Calculated properties

According to DFT (PBE), InP (indium monophosphide) has a D_calc of 4.604 g/cm3, an average nearest-neighbour interatomic distance of 2.575 Å, a lattice parameter a of 5.947 Å and a shortest In nearest-neighbor distance of 2.575 Å. As measured, it has a density of 4787 kg/m³ (cubic -43m) and a = 5.87 Å (300 K). According to DFT (LDA), Pb2TiHfO6 (Pmm2) (ε_biax = -1% in the (001) plane) (remark: doubtful) has a harmonic average of the effective mass of holes over crystal directions of 0.466 m0. At the Stillinger-Weber (force field) level, zincblende mercury(II) telluride (uniaxially strained by +1.6% along [110]) (remark: without LO-TO splitting) shows a highest optical phonon frequency at Γ of 170 cm-1. When HgTe (zinc blende, F-43m) is measured, the highest zone-centre phonon is 116 cm⁻¹ (film, 1.5 K, resonant Raman scattering). According to DFT (r2SCAN), ordered AlP0.25As0.75 (R3m) has a harmonic average of the effective mass of holes over crystal directions of 0.304 m0.